{"compound": "Y5Ge3", "space_group": "P63/mcm", "method": "DFT-r2SCAN", "lattice parameter a [angstrom]": 8.497, "lattice constant c [angstrom]": 6.442, "measured": "a = 8.47, c = 6.35 Å (hexagonal)"}
{"compound": "double perovskite Ba2NaO6I", "method": "DFT-HSE06", "lattice parameter a [angstrom]": 8.336, "ρ_calc [g/cm³]": 5.968, "avg. NN distance r_NN [angstrom]": 2.127, "shortest interatomic distance [angstrom]": 1.866, "measured": "a = 8.334 Å (time-of-flight neutron powder diffraction)"}
{"compound": "Al5Ni3PtIr", "space_group": "P4mm", "method": "SevenNet-0 (machine-learned potential)", "E_form [eV atom⁻¹]": -0.78}
{"compound": "Zr2TeSe3", "space_group": "Cm", "method": "MACE-MPA-0 (machine-learned potential)", "atomic volume [A^3/atom]": 22.8}
{"compound": "Pd6Ag7Hg", "space_group": "C2", "method": "DFT-r2SCAN", "atomic volume [A^3/atom]": 16.4}
{"compound": "CuAl2-type NiTa2", "space_group": "I4/mcm", "method": "DFT (LDA)", "mean density of states in a window of roughly ±0.4 eV centred on E_F [states/eV per atom]": 0.954}
{"compound": "CdSnGeO4", "space_group": "Pmc21", "system": "Bi substituting for Ge, 1 in 4", "method": "DFT-HSE06", "calculated largest spacing between adjacent energy levels near the Fermi level [eV]": 1.077, "calculated electronic gap between occupied and empty levels [eV]": 0.000}
{"compound": "A15 W", "system": "iridium at a substitutional site (12-fold site), 1 in 32", "method": "r2SCAN+SOC", "mean density of states in a window of roughly ±0.4 eV centred on E_F [states/eV per atom]": 0.449}
{"compound": "Y2Sc2GaN5", "space_group": "R3m", "system": "neutral Sc vacancy (site 2 of 2), 30-atom cell", "method": "DFT-r2SCAN", "avg. 1NN radial relaxation around the defect (+ outward, − inward) [angstrom]": 0.169, "maximum change in position of a host atom [angstrom]": 0.177}
{"compound": "CrMo4V8(001) slab", "space_group": "C2/m", "system": "9.1 Å film", "method": "WC", "mean density of states in a window of roughly ±0.2 eV centred on E_F [states/eV per atom]": 1.067}
{"compound": "Al2Ni5Mn", "space_group": "I4/mmm", "method": "DFT-PBEsol", "mean density of states in a window of roughly ±0.4 eV centred on E_F [states/eV per atom]": 0.725, "electron spin polarization in an energy window around E_F [%]": 5.73, "largest on-site spin moment [Bohr magnetons]": 3.279}
{"compound": "Ba2CaBiO6", "space_group": "R-3", "system": "(11-20) surface, 6.1 Å film", "method": "DFT-r2SCAN", "surface energy [J m-2]": 0.91}
{"compound": "Y4S3O4", "space_group": "Amm2", "system": "neutral Y vacancy (site 2 of 3), 33-atom cell, from the pure elements", "method": "DFT-HSE06", "remark": "doubtful: it includes the strain energy of another functional's geometry", "ΔE_f [eV]": 11.60}
{"compound": "MnTl2Cl2Br4(101) slab", "space_group": "I4/mmm", "system": "17.1 Å film", "method": "SevenNet-0 (machine-learned potential)", "surface energy [J m-2]": 0.01}
{"compound": "SnGeSe2Te2", "space_group": "P1", "method": "DFT-HSE06", "onset of the high-absorption region (α ≥ 10/μm) [eV]": 1.883, "589 nm reflectivity [%]": 40.50, "index of refraction n for 589 nm light": 4.279, "589 nm extinction coefficient": 0.947, "index of refraction n for 193 nm light": 1.646, "193 nm extinction coefficient": 2.220}
{"compound": "Ga6P5As", "space_group": "C2", "method": "r2SCAN+D3(BJ)-ATM", "remark": "doubtful", "electron effective mass m* [m0]": 0.40}
{"compound": "Sr4As2Te", "space_group": "I41/amd", "method": "DFT-HSE06", "calculated largest spacing between adjacent energy levels near the Fermi level [eV]": 1.869, "calculated electronic gap between occupied and empty levels [eV]": 1.869}
{"compound": "TiTa3C4(100) slab", "space_group": "I4/mmm", "system": "11.0 Å film", "method": "DFT-PBEsol", "mean density of states in a window of roughly ±0.2 eV centred on E_F [states/eV per atom]": 0.411}
{"compound": "RbLi2AcBiSb", "space_group": "C2/m", "method": "DFT-PBEsol", "remark": "doubtful", "electron effective mass m* [m0]": 0.57}
{"compound": "W3NbS3Se5", "space_group": "Pm", "system": "neutral native niobium interstitial, 24-atom cell, from the pure elements", "method": "DFT-HSE06", "remark": "doubtful: it includes the strain energy of another functional's geometry", "ΔE_f [eV]": 0.97}
{"compound": "orthorhombic perovskite ZrSrO3", "space_group": "Pnma", "system": "hafnium at the strontium position, 1 in 8", "method": "r2SCAN+D3(BJ)-ATM", "energy of substitution [eV]": 4.35}
{"compound": "Al2Zr3", "space_group": "P42/mnm", "method": "DFT (LDA)", "remark": "doubtful: it includes the strain energy of another functional's geometry", "E_form [eV atom⁻¹]": -0.40, "measured": "formation enthalpy -245 kJ/mol (tetragonal Al2Zr3 type (tP20), 298 K, solution calorimetry in liquid Al)"}
{"compound": "Mn2Bi3", "system": "(0001) film, about 9 Å thick, with Cr for the outermost Mn", "method": "DFT-HSE06", "mean density of states in a window of roughly ±0.2 eV centred on E_F [states/eV per atom]": 0.436, "electron spin polarization in an energy window around E_F [%]": 19.79, "largest on-site spin moment [Bohr magnetons]": 4.210}
{"compound": "AlAu5Mg4(101) slab", "space_group": "P4/mmm", "system": "12.7 Å film", "method": "DFT-HSE06", "remark": "doubtful", "mean density of states in a window of roughly ±0.2 eV centred on E_F [states/eV per atom]": 0.250}